Formula & Space group & System & observed & Theory & Remark & Net magnetic moment [μB per atom] \\
\hline
CoPt3Ni2 & P4/mmm & (110) surface, 3.8 Å film & - & DFT (LDA) & - & 0.8 \\
Co3Re & Imm2 & - & - & DFT (PBE) & - & 0.7 \\
VTiO$_{4}$ & I-4m2, no. 119 & - & - & AM05 & - & 0.2 \\
Mn2AlB2 MAB phase & Cmmm & - & - & DFT (LDA) & - & 0.1 \\
rutile vanadium(IV) oxide & - & (100) face, 11.3 Å film & - & DFT (PBE) & - & 0.3 \\
Rb$_{4}$MoSe$_{3}$S & R3m & - & - & DFT (PBE) & - & 0.2 \\
FeCo & Imma, no. 74 & (001) face, 7.9 Å film & - & DFT (PBE) & - & 2.2 \\
PdCoFe$_{14}$ & Pm-3m, no. 221 & - & - & LAK & - & 2.5 \\
AuIrMn$_{2}$ & P4/mmm, no. 123 & (110) face, 4.0 Å film & - & DFT (PBE) & not the ground state & 2.1 \\
Co$_{4}$GeSi$_{3}$ & Pm, no. 6 & - & - & DFT (r2SCAN) & - & 0.2 \\
Pd2Ni3 & C2/m & (100) surface, 11.2 Å film & - & DFT (PBEsol) & - & 0.6 \\
2H-barium manganese trioxide & P6$_{3}$/mmc, no. 194 & - & - & AM05 & - & 0.6 \\
iron thioindate (FeIn$_{2}$S$_{4}$) & Fd-3m, no. 227 & - & - & DFT (PBE) & - & 0.6 \\
La3VO6 & P-62m & - & - & WC & - & 0.2 \\
CoFeCrSi & F-43m, no. 216 & (110) face, 4.0 Å film & - & DFT (PBE) & - & 1.5 \\
L12 PdNi$_{3}$ & - & (111) face, 8.4 Å film & - & WC & - & 0.6 \\
CdMnCl4 & C2/m & - & - & LDA+U & - & 0.8 \\
L10 NiCo & - & - & NiCo (alloy, Fm-3m): saturation moment per atom 1.235 μB (magnetic induction) & DFT (PBEsol) & - & 1.1 \\
hcp Ni & P63/mmc & (0001) surface, 4.0 Å film & - & DFT (r2SCAN) & doubtful: the cells may be in different spin or electronic states, so their differences needn't come from the stated change & 0.7 \\
Sr2RuPbO6 & C2/m & - & - & DFT (r2SCAN) & - & 0.2 \\
MnP & - & (001) film, about 9 Å thick, with Te for the outermost P & - & DFT (PBEsol) & - & 1.0 \\
copper(II) selenate (CuSeO$_{4}$) & Cmcm, no. 63 & - & - & HSE06+D3(BJ) & - & 0.2 \\
Fe4Ni & I4/mmm & (001) surface, 7.1 Å film & - & DFT (PBE) & - & 2.4 \\
Co$_{2}$SrAs$_{2}$ & I4/mmm, no. 139 & (101) face, 7.4 Å film & - & DFT (PBEsol) & - & 0.0 \\
Fe$_{2}$AsCl & P4mm, no. 99 & nanosheet, 1 layer & - & rev-vdW-DF2 & - & 1.2 \\
Fe$_{2}$LuB$_{2}$C & Fmmm, no. 69 & - & - & DFT (PBE) & - & 0.5 \\
Fe$_{2}$Mg$_{2}$Cl$_{2}$I$_{5}$Br & - & nanosheet & - & DFT (PBE) & - & 0.7 \\
NbN & - & (10-10) film, about 8 Å thick, with Mo for the outermost Nb & - & DFT (PBE) & - & 0.2 \\
NbVSe$_{4}$ & P2$_{1}$/c, no. 14 & (001) face, 8.6 Å film & - & DFT (r2SCAN) & - & 0.2 \\
TlMoCs$_{2}$F$_{6}$ & Fm-3m, no. 225 & - & - & DFT (r2SCAN) & - & 0.3 \\
AlMn$_{8}$Zr$_{3}$ & P3m1, no. 156 & - & - & DFT (PBEsol) & doubtful: differences from other cells or methods may come from unequal k-meshes, smearings or other settings & 0.1 \\
rock-salt nickel monoxide & - & (001) face, 6.3 Å film & - & vdW-DF-cx & not the ground state & 0.6 \\